First-principles data

At the r2SCAN+rVV10 level, zinc indium sulfide (ZnIn2S4) (space group R3m) shows a volume of 22.7 Å³ per atom. In experiments on ZnIn2S4 (R3m), the volume is 22.90 Å³/atom (diffraction).